Simulation summary

Ga₄Mn (Im3̄m), +2% (001) biaxial strain / DFT-PBEsol / DOS within ~0.4 eV of EF 0.412 states/eV per atom / highest phonon frequency at q = 0 for the cell used in the calculation 332.2 cm^-1 / largest single-site spin moment (m_max) 1.124 Bohr magnetons / E_strained − E_unstrained 8.049 meV atom⁻¹ / half-trace of the in-plane stress tensor (compression negative) 3.737 GPa; vs experimental value: unstrained Ga4Mn (cubic PtHg4 type, Im-3m): ordered moment = 0.8 μB (for Mn, 1.5 K, neutron powder diffraction)
PtTa₄ (I4/m) / r²SCAN+SOC / formation energy -0.31 eV/atom